Crystal  Symmetry  System  Functional  Computed minimum direct energy gap [eV]  experimental value
ZrGeO4  Cmmm  -2.25% uniaxial strain along [100], other dimensions held  r2SCAN  2.104  -
InS  No. 58  -  r2SCAN  2.118  smallest direct gap 2.58 eV (orthorhombic, single crystal, 10 K, optical absorption)
ScBiSbInO$_6$  No. 146  at a pressure of 6 GPa  HSE06  3.954  -
ordered CsAuSe$_{1.5}$S$_{0.5}$  No. 38  -  PBEsol  1.204  -
Be3Zn3S4Te2  P3m1  -  r²SCANh  2.437  -
B$_7$NAs$_6$  No. 146  -  GFN1-xTB (tight binding)  2.494  -
ScGaAl2N4  P2/m  on the lattice of ScInAl2N4  mBJ  2.757  -
ordered AuSn$_{0.5}$Ge$_{0.5}$Br$_3$  No. 148  -  SCAN+rVV10  1.345  -
Ga2Al3N5  R3m  -3.6% biaxial strain in the (0001) plane, other dimensions held  HLE17  3.741  Al0.6Ga0.4N (alloy, wurtzite, P63mc): band gap 4.72 eV (film, 295 K, optical transmission)
ordered Sc$_{0.5}$In$_{0.25}$Ga$_{0.25}$N  No. 160  uniaxial ε_[0001] = +2.4%, ε$_⊥$ = 0  HSE06  2.508  -
Na$_4$CuNCl$_2$  No. 71  -  HSE12s  2.680  -
TiPtSi  F-43m  at 2 GPa  WC  1.783  -